Calculated properties

| Crystal | Space group | System | Functional | Remark | Result | experiment |
|---|---|---|---|---|---|---|
| Fe2Mo2O10H3 | P-1 | - | r²SCAN+U | - | maximum local magnetic moment 4.01 Bohr magnetons; saturation magnetization 0.00 T; energy change from FM to the most stable non-FM ordering -9 meV per magnetic atom | - |
| BePO3F | R3 | compare: mixture | DFT (PBE) | - | equilibrium volume V0 (GGA-PBE) 18.06 Å^3/atom; formation energy (DFT-PBE) -2.523 eV/atom | - |
| Sr3BN3 | P4/mmm | - | r²SCAN+rVV10 | - | E_f -1.16 eV/atom | - |
| LiLuGe2O6 | P-31c | gap: HSE06, wavelength: 589, thickness: 500 | r²SCAN with independent particles and HSE06's gap | - | high-frequency dielectric constant ε∞ in the independent-particle approximation 3.53 | - |
| Te2SO7 | Pmn21 | - | r²SCAN+D4 | - | mean atomic volume 14.4 Å^3/atom | volume 14.33 Å³/atom (diffraction) |
| Dy2SeS2 | Immm | - | r²SCAN+rVV10 | - | ρ_calc 5.73 g/cc; formation energy with respect to competing phases 14 meV atom⁻¹ | - |
| perovskite OsNaO3 | - | - | r²SCAN linear response, Monte Carlo | - | Néel point calculated by the linear-response method 684 K | Néel temperature 410 K (GdFeO3 type perovskite, coincides with metal-insulator transition) |
| VTaSi | P-62m | - | DFT (r2SCAN) | - | computed energy band gap 0.00 eV | - |
| ZnGe5As2 | P2 | - | r²SCAN+rVV10 | - | O2 mass uptake (step 1) 22.1 % | - |
| Co2SiO4 | I-42d | element: Co | PBEsol+U+V (U and V by linear response) | - | PBEsol+U+V max. site moment 2.53 Bohr magnetons | - |
| CoMn2O4 | Fddd | - | r²SCAN+U | the magnetic order is undecided | maximum local magnetic moment 3.33 Bohr magnetons; saturation magnetization 0.00 T; energy change from FM to the most stable non-FM ordering -57 meV per magnetic atom | CoMn2O4 (spinel): saturation moment per atom 0.014 μB (4 K) |
| Ru2LaSi2 | I4/mmm | - | DFT (PBE) | - | bulk modulus B0 123 GPa | - |
| Co3NaO6 | C2/m | - | r²SCAN+rVV10 | - | ρ_calc 4.47 g/cc; cohesive energy (E_coh) 4.70 eV/atom; total density of states (TDOS) at EF 0.07 per eV per atom | - |
| Mo3Nb2K4O16 | Fmm2 | - | DFT (r2SCAN) | - | net spin moment 0.00 μB per atom | - |
| MnCoK2S4 | Fddd | - | DFT (r2SCAN) | - | maximum local magnetic moment 3.17 Bohr magnetons; saturation magnetization 0.00 T; energy change from FM to the most stable non-FM ordering -326 meV per magnetic atom | - |
| MnNiF6 | Pn-3 | - | r²SCAN+U | - | mean atomic volume 12.2 Å^3/atom | - |